Computed values

According to r2SCAN, Li2MnNiF7 (space group Imma) has a maximum local spin moment of 3.800 μ_B.
According to PBE, monoclinic Cr₃Mn₃As₂ (space group C2) has a maximum local spin moment of 2.140 μ_B.
In the lab, Li2VSiO5 (P4/nmm) shows an ordered moment of 0.63 μB (for V, at 1.44 K, by neutron diffraction, on a powder). According to PBE+U, natisite-type lithium vanadyl silicate has a maximum local spin moment of 1.030 μ_B.
According to PBEsol, rhombohedral MgNiTi₂O₆ (space group R3) (under biaxial strain of +2% in the (0001) plane) has a maximum local spin moment of 1.504 μ_B, a strain energy E_s of 9.523 meV/atom and a mean in-plane normal stress in the tension-positive convention of 7.628 GPa.
According to PBE, tetragonal FeHg₂Ga (space group P4₂/mnm) has a maximum local spin moment of 1.880 μ_B.
According to PBE+U, Gd2OsC4 (space group Ibam) has a maximum local spin moment of 6.870 μ_B.
In the lab, BiFeO3 (R3c) shows an ordered moment of 3.8 μB (for Fe, approximate). According to PBE, tetragonal bismuth iron oxide has a maximum local spin moment of 3.939 μ_B.
According to PBE, tetragonal Mn₂HgTe₃ (space group I4̄m2) (spin-polarized, FM) has a maximum local spin moment of 4.231 μ_B.
According to HSE06@PBE, cubic potassium hexafluoromolybdate(III) (K₃MoF₆) (space group Fm3̄m) (at 15 GPa) has a maximum local spin moment of 2.420 μ_B.
According to PBE, a free-standing 2D crystal of Sn₂CrMoTe₆ has a maximum local spin moment of 2.928 μ_B.
At the PBE level, Fe4Au2Ge2Si5 (space group C2/m) shows a maximum local spin moment of 0.000 μ_B.
According to PBE, hexagonal Hf₃FePd₂Ga₃ (space group P6̄) has a maximum local spin moment of 0.330 μ_B.
According to LDA, rhombohedral ReAu₂Cl₆ (space group R3̄) (remark: not the ground state) has a maximum local spin moment of 0.549 μ_B.
At the PBEsol level, trigonal LiMoP₂O₈ (space group P3) shows a maximum local spin moment of 0.545 μ_B.
According to r2SCAN, trigonal La₃Ni₅HfO₁₄ (space group P321) has a maximum local spin moment of 1.910 μ_B.
According to SCAN, cubic molybdenum(IV) oxide (MoO₂) (space group Fm3̄m) has a maximum local spin moment of 1.813 μ_B.